Task: estimate the GGA-PBE result for Rh$_{3}$MoZr$_{2}$ in R$\bar{3}$m (-1.5% biaxial strain in the (0001) plane ({111} of the parent cubic lattice)).
Answer: density of states N(E) averaged over approximately E$_{F}$ ± 0.4 eV 0.911 states/eV per atom

Q: What does GGA-PBEsol give for Rb2PbSnCl6 in P4/m?
A: The E$_{f}$ is -1.48 eV/atom.

Q: What does optB86b-vdW give for a two-dimensional crystal of 1T-TiSe$_{2}$ (2-layer)?
A: The work function Φ is 5.49 eV.

Q: What does GGA-PBE give for Pb$_{2}$Sn$_{2}$SeS$_{3}$ in P4/mmm (remark: doubtful)?
A: The isotropic shear modulus μ (Hill approximation) is 29.14 GPa, the VRH-averaged elastic modulus E is 73.71 GPa, the Poisson's ratio (Voigt–Reuss–Hill average) is 0.265, the longitudinal wave speed c$_{L}$ in a polycrystal is 3.768 km s⁻¹, the polycrystalline shear wave velocity is 2.132 km s⁻¹ and the Debye temperature from elastic wave velocities is 236.0 K.

Task: estimate the GGA-PBEsol result for the (11-20) surface of InGaZnO4 in R3m (8.3 Å film).
Answer: average nearest-neighbor distance ⟨d$_{NN}$⟩ 1.946 Å, film thickness t from the outermost nuclear positions 6.841 Å and shortest interatomic contact 1.850 Å

Task: estimate the PBE+D3(BJ) result for Te at the Br position (Te$_\text{Br}$) in CsCl-type CsBr (1 out of 16).
Answer: net magnetic moment of the simulation cell (spin only) 1 μB and maximum atom-resolved spin moment 0.673 μB

Task: estimate the GGA-PBE result for SrBaO$_{2}$ in P4/mmm.
Answer: effective mass of electrons 0.52 m_0

Q: What does GGA-PBE give for Zr at the Ti position (Zr$_\text{Ti}$) in W$_{2}$Ti in P$\bar{3}$m1 (1 out of 9) (remark: doubtful: it includes the strain energy of another functional's geometry)?
A: The substitution energy is 0.71 eV.

Q: What does GGA-PBEsol give for HfZr$_{2}$GeO$_{8}$ in I$\bar{4}$?
A: The highest zone-center phonon frequency of the computed cell is 735.9 cm⁻¹ and the ΔH$_{mix}$ relative to ZrGeO$_{4}$ (I41/a) and ZrHfO$_{4}$ (I41/a) is -11.19 meV per atom.

Task: estimate the GGA-PBE result for V substituting for Sn (site 2 of 2) in MgCdSn2O6 in R3 (1 in 8).
Answer: a 5.426 Å, c 14.62 Å, average distance from the impurity site to the 6 nearest atoms 1.981 Å and relative change in volume per atom -1.258 %

Task: estimate the GGA-PBEsol result for Heusler Pd$_{2}$LiGe.
Answer: a 5.999 Å, density 8.997 g cm⁻³, average nearest-neighbor distance ⟨d$_{NN}$⟩ 2.598 Å and shortest interatomic contact 2.598 Å
In the lab, it shows a = 6.008 Å (Heusler L21, 300 K, powder XRD).

Q: What does GGA-PBEsol give for the GaIn$_{4}$P$_{2}$As$_{3}$(11$\bar{2}$0) surface in R3m (8.4 Å thick)?
A: The E$_{surf}$ is 0.53 J/m².

Q: What does GW (G0W0@PBE) give for Al$_{2}$AsP in P$\bar{4}$m2?
A: The calculated VBM–CBM gap is 1.85 eV.

Q: What does GGA-PBEsol give for the (110) surface of ThSiO4 in I41/amd (7.6 Å film)?
A: The electron affinity (EA) is 2.90 eV.

Q: What does GGA-PBE give for AlScGa$_{6}$In$_{4}$N$_{12}$ in Cm?
A: The effective mass of electrons is 0.11 m_0.

Q: What does revPBE give for Pb at the Sb position (Pb$_\text{Sb}$) in PtBaSb in P$\bar{6}$m2 (1 out of 8) (remark: doubtful)?
A: The density of states N(E) averaged over approximately E$_{F}$ ± 0.4 eV is 0.585 states/eV per atom.

Q: What does GGA-PBE give for the Bi$_{2}$PdPtY$_{2}$(11$\bar{2}$0) surface in R3m (4.7 Å thick)?
A: The calculated VBM–CBM gap is 0.29 eV.

Task: estimate the r²SCAN result for the AlGa$_{2}$Sb$_{3}$(11$\bar{2}$0) surface in P3m1 (8.8 Å thick).
Answer: valence band maximum below the vacuum level 4.86 eV

Task: estimate the optB88-vdW result for HfTe$_{2}$ in P$\bar{3}$m1 (remark: doubtful: it includes the strain energy of another functional's geometry).
Answer: E$_{f}$ -0.83 eV/atom

Task: estimate the r²SCAN result for Ga$_{4}$AsBi$_{3}$ in Amm2.
Answer: density of states N(E) averaged over approximately E$_{F}$ ± 0.4 eV 0.118 states/eV per atom

Q: What does LDA give for a neutral missing W atom (V$_\text{W}$) in MoWS$_{4}$ in P$\bar{6}$m2 (24-atom supercell, referenced to the pure elements) (remark: doubtful: it includes the strain energy of another functional's geometry)?
A: The formation enthalpy is 6.58 eV.

Q: What does PET-MAD-S 1.6 (machine-learned potential) give for Bi$_{2}$Sn$_{6}$AuPd in P2?
A: The lowest Γ-point phonon frequency excluding acoustic modes (imaginary reported as negative) is 32.49 cm⁻¹.

Task: estimate the PBE0 result for Te at the Sb position (Te$_\text{Sb}$) in HgCsSb in P6$_{3}$/mmc (1 out of 8) (remark: doubtful).
Answer: net magnetic moment of the simulation cell (spin only) 1 μB

Task: estimate the RPBE result for the (110) surface of rutile TiO2 in P42/mnm (12.9 Å film) (remark: doubtful: it includes the strain energy of another functional's geometry).
Answer: E$_{surf}$ 0.04 J/m²
Measurements on TiO2 (rutile, P42/mnm) find a mean surface energy of 2.2 J/m² (calorimetry).

Q: What does rSCAN give for PdPtSi$_{2}$ in P2$_{1}$/m (remark: doubtful: it includes the strain energy of another functional's geometry)?
A: The E$_{f}$ is -0.60 eV/atom.

Q: What does LDA give for C substituting for N (site 2 of 4) in alpha-Si3N4 in P31c (1 in 16)?
A: The a is 7.814 Å, the c is 5.533 Å, the average distance from the impurity site to the 3 nearest atoms is 1.802 Å and the relative change in volume per atom is 1.146 %.

Task: estimate the GGA-PBE result for a substitutional Hf impurity (Hf$_\text{Nb}$) in body-centered cubic Nb (1 out of 32).
Answer: density of states N(E) averaged over approximately E$_{F}$ ± 0.4 eV 1.395 states/eV per atom

Task: estimate the r²SCAN result for Si substituting for Al in AgPdAl2 in Fm-3m (25% Si).
Answer: density of states N(E) averaged over approximately E$_{F}$ ± 0.4 eV 0.219 states/eV per atom

Q: What does GGA-PBEsol give for the Zr$_{3}$Hf$_{2}$N$_{5}$(100) surface in C2/m (13.9 Å thick)?
A: The work function Φ is 3.97 eV.

Task: estimate the PET-MAD-S 1.6 (machine-learned potential) result for In at the Ga position (In$_\text{Ga}$) in Ga$_{2}$MgO$_{4}$ in I4$_{1}$/amd (1 out of 8).
Answer: substitution energy 1.12 eV

Task: estimate the GGA-PBE result for the chalcopyrite CdGeAs$_{2}$(110) surface (8.4 Å thick).
Answer: valence band maximum below the vacuum level 4.98 eV

Q: What does GGA-PBEsol give for Si at the B position (Si$_\text{B}$) (site 2 of 4) in B$_{2}$AlN$_{3}$ in P3m1 (6.25% Si substitution) (remark: doubtful)?
A: The net magnetic moment of the simulation cell (spin only) is 0.125 μB and the maximum atom-resolved spin moment is 0.002 μB.